Crystal	Symmetry	System	Method	Calculated band gap [eV]	lab value
Al₃GaSe₈	P1	-	HSE06+D3(BJ)	1.78	-
Hf2Mn3Ga	R-3m	+1% biaxial strain in the (0001) plane	DFT-HSE06	0.00	-
O₂SrZn	Pnma	at 8 gigapascals	DFT-r2SCAN	2.96	O2SrZn (Pnma): band gap 3.95 eV (nanostructure, optical absorption edge)
epsilon-NTi₂	P4₂/mnm	uniaxial [110] strain of -1.5%	BLYP	0.00	-
SrCa2PbTe2Se2	P2/m	-	DFT-HSE06	2.76	-
Al₄GaP₄Sb	R3m	-	DFT-HSE06	0.65	-
LuNbS₄	C2/c	-	DD-RSH-CAM	0.85	-
BiGe₂S₅Sb	Cm	keeping the Ge₂BiSbSe₅ lattice	DFT-PBEsol	0.41	-